DFT results

When delta3-molybdenum mononitride is calculated with GGA-PBEsol, the a-axis lattice constant is 5.684 Å, the c lattice constant is 5.620 Å, the ρ is 9.289 g/cm3 and the average nearest-neighbor distance ⟨d_NN⟩ is 2.131 Å. Experimentally, MoN (P63mc) has a = 5.725, c = 5.608 Å (hexagonal, N superlattice). Experimentally, MoN (phase not stated) has a density of 9180 kg/m³. When Na2NiO2 (Immm, no. 71) (-0.5% equibiaxial strain in (100)) is calculated with r²SCAN, the a-axis lattice constant is 2.836 Å, the lattice constant b is 4.511 Å, the c lattice constant is 9.393 Å, the ρ is 3.778 g/cm3, the average nearest-neighbor distance ⟨d_NN⟩ is 2.045 Å and the shortest Na–neighbor distance in the first coordination shell is 2.288 Å. We ran HSE on Ca5Se4Te (I4/m, no. 87) and found that its a-axis lattice constant is 9.538 Å, its c lattice constant is 6.051 Å, its ρ is 3.885 g/cm3 and its average nearest-neighbor distance ⟨d_NN⟩ is 2.947 Å. We ran HSE on Pb4MgS2Se3 (R-3m, no. 166) and found that its a-axis lattice constant is 4.201 Å, its c lattice constant is 51.90 Å, its ρ is 7.248 g/cm3 and its average nearest-neighbor distance ⟨d_NN⟩ is 2.937 Å. We ran GGA-PBEsol on Pd3NiCu2 (P4/mmm) and found that its a-axis lattice constant is 2.926 Å, its c lattice constant is 9.029 Å, its ρ is 10.85 g/cm3 and its average nearest-neighbor distance ⟨d_NN⟩ is 2.553 Å. When MnAl2TiO6 (R3, no. 146) (+1% equibiaxial strain in (0001)) is calculated with HSE (remark: not the ground state), the a-axis lattice constant is 5.019 Å, the c lattice constant is 13.21 Å, the ρ is 4.370 g/cm3, the average nearest-neighbor distance ⟨d_NN⟩ is 1.908 Å, the shortest O–neighbor distance in the first coordination shell is 1.861 Å and the longest O bond length in the first coordination shell is 2.330 Å. We ran GGA-PBEsol on CdZn2S3 (P3m1) and found that its a-axis lattice constant is 3.887 Å, its c lattice constant is 9.639 Å, its ρ is 4.467 g/cm3 and its average nearest-neighbor distance ⟨d_NN⟩ is 2.349 Å. We ran r²SCAN on hafnium nitride (HfN) (P-62m, no. 189) (+3% equibiaxial strain in (0001)) and found that its a-axis lattice constant is 5.540 Å, its c lattice constant is 2.983 Å, its ρ is 12.10 g/cm3, its average nearest-neighbor distance ⟨d_NN⟩ is 2.226 Å, its shortest Hf–neighbor distance in the first coordination shell is 2.211 Å and its longest Hf bond length in the first coordination shell is 2.257 Å. Experiment gives unstrained HfN (Fm-3m) a density of 14 g/cm³ (theoretical density). When HgBi2 (P-3m1, no. 164) is calculated with GGA-PBEsol, the a-axis lattice constant is 4.499 Å, the c lattice constant is 5.301 Å, the ρ is 11.05 g/cm3 and the average nearest-neighbor distance ⟨d_NN⟩ is 3.134 Å. When Tl2LiMnH6 (P-3m1, no. 164) is calculated with GGA-PBEsol (remark: doubtful), the a-axis lattice constant is 5.169 Å and the c lattice constant is 5.004 Å. When KYHfTiO6 (F-43m, no. 216) (8 GPa) is calculated with HSE, the a-axis lattice constant is 7.832 Å, the ρ is 6.227 g/cm3, the average nearest-neighbor distance ⟨d_NN⟩ is 2.087 Å, the shortest O–neighbor distance in the first coordination shell is 1.902 Å, the longest O bond length in the first coordination shell is 2.014 Å and the dilatation ΔV/V is -3.765 %. When C8H16N2O8S2 (P-1, no. 2) (4 GPa) is calculated with r2SCAN+D3(BJ), the a-axis lattice constant is 5.097 Å, the lattice constant b is 6.090 Å, the c lattice constant is 9.724 Å, the ρ is 1.953 g/cm3, the average nearest-neighbor distance ⟨d_NN⟩ is 1.140 Å and the shortest N–neighbor distance in the first coordination shell is 1.023 Å. Experiment gives C8H16N2O8S2 (P-1) a = 5.275, b = 6.651, c = 10.44 Å (single crystal, 295 K, single-crystal X-ray diffraction, on the paper's own axes). When NbW5Mo (Fmm2, no. 42) (+1% equibiaxial strain in (010)) is calculated with r²SCAN, the a-axis lattice constant is 3.210 Å, the lattice constant b is 4.461 Å, the c lattice constant is 31.88 Å, the ρ is 16.12 g/cm3, the average nearest-neighbor distance ⟨d_NN⟩ is 2.748 Å and the shortest W–neighbor distance in the first coordination shell is 2.748 Å. We ran r2SCAN+D3(BJ) on sulfur trioxide (SO3) (P-421c, no. 114) (2 GPa) and found that its a-axis lattice constant is 9.003 Å, its c lattice constant is 4.718 Å, its ρ is 2.781 g/cm3, its average nearest-neighbor distance ⟨d_NN⟩ is 1.453 Å, its shortest O–neighbor distance in the first coordination shell is 1.396 Å and its longest O bond length in the first coordination shell is 1.635 Å. Experiment gives SO3 (γ, Pna21) at ambient pressure a density of 2.29 g/cm³. We ran r²SCAN on Ba2CuP2 (Cmc21) and found that its a-axis lattice constant is 4.135 Å, its lattice constant b is 17.95 Å, its c lattice constant is 7.939 Å, its ρ is 4.509 g/cm3 and its average nearest-neighbor distance ⟨d_NN⟩ is 2.667 Å. We ran HSE on Mg2TiSiN4 (Pmn21, no. 31) and found that its a-axis lattice constant is 6.364 Å, its lattice constant b is 5.683 Å, its c lattice constant is 5.044 Å, its ρ is 3.288 g/cm3 and its average nearest-neighbor distance ⟨d_NN⟩ is 1.840 Å.